{"compound": "orthorhombic Sn2HfO6", "space_group": "No. 58", "method": "r2SCAN", "volume [Å³ per atom]": 12.3}
{"compound": "orthorhombic PdIr5", "space_group": "No. 65", "system": "(131) face", "method": "RPBE", "adsorption energy of H by RPBE [eV]": -0.39, "adsorption energy of OH by RPBE [eV]": 0.59, "adsorption energy of H less that of OH by RPBE [eV]": -0.98}
{"compound": "MgMo2O7", "space_group": "P21/c", "method": "r2SCAN+U", "calculated least direct gap [eV]": 4.08}
{"compound": "Bi2Ti4O11", "space_group": "C2/m", "system": "(110) surface", "method": "r2SCAN+rVV10", "semilocal electron affinity [eV]": 3.78, "semilocal ionisation energy [eV]": 6.33}
{"compound": "monoclinic VHf4O8", "space_group": "No. 12", "method": "r2SCAN+U+rVV10", "energy of formation [eV per atom]": -3.12}
{"compound": "triclinic Si2Te", "space_group": "No. 2", "system": "scheme: MBD, parts: layers", "method": "HSE06+TS (on r2SCAN+U+rVV10's structures)", "exfoliation energy in HSE06+TS [meV/Å²]": 24.8}
{"compound": "orthorhombic Mo2BC", "space_group": "No. 63", "system": "(010) face", "method": "r2SCAN", "work function [eV]": 4.12}
{"compound": "trigonal Ta2NaC3", "space_group": "No. 164", "method": "r2SCAN", "shear modulus [GPa]": 87, "Young's modulus [GPa]": 218}
{"compound": "orthorhombic AuYbSi", "space_group": "No. 44", "method": "r2SCAN+rVV10", "bulk modulus [GPa]": 100}
{"compound": "orthorhombic NiTaGe", "space_group": "No. 62", "method": "PBEsol", "shear modulus [GPa]": 84, "Young's modulus [GPa]": 223}
{"compound": "orthorhombic Ag3B5O9", "space_group": "No. 19", "method": "r2SCAN", "volume [Å³ per atom]": 10.3, "measured": "volume 10.33 Å³/atom (293 K, diffraction)"}
{"compound": "monoclinic Cu3Ga2Se6O18", "space_group": "No. 14", "method": "r2SCAN", "largest atomic moment [μB]": 0.67, "magnetisation [T]": 0.00, "lead of parallel spins over the best other order [meV per magnetic atom]": -22}